Calculated properties

BaCuSeF (P4/nmm, no. 129)
functional: r2SCAN+D3
formation energy: -2.26 eV per atom

Bi4GeTe7 (P-3m1, no. 164)
functional: LDA
formation energy: -0.19 eV per atom
measured: formation enthalpy = -231.7 kJ/mol (powder, 298 K, EMF of concentration cells)

cubic BaTiO3 (Pm-3m)
functional: PBE
formation energy: -3.09 eV per atom
measured: BaTiO3 (P4mm): formation enthalpy = -1659.8 kJ/mol, or -3.4405 eV/atom (298 K)

B1 cerium(III) nitride
functional: HSE06
formation energy: -1.51 eV per atom
measured: formation enthalpy = -78 kcal/mol (298 K)

dicesium chromate (Cs2CrO4) (Pnma, no. 62)
functional: BLYP
formation energy: -2.17 eV per atom
measured: formation enthalpy = -1429 kJ/mol (orthorhombic)

Pb2Nb2O3(SeO3)4 (C2/c)
functional: vdW-DF-cx
formation energy: -1.51 eV per atom

cubic spinel cadmium indium oxide
functional: PBE
formation energy: -1.43 eV per atom

cerium hexaboride (CeB6) (Pm-3m, no. 221)
functional: AM05
formation energy: -0.49 eV per atom
measured: formation enthalpy = -351.6 kJ/mol (298 K)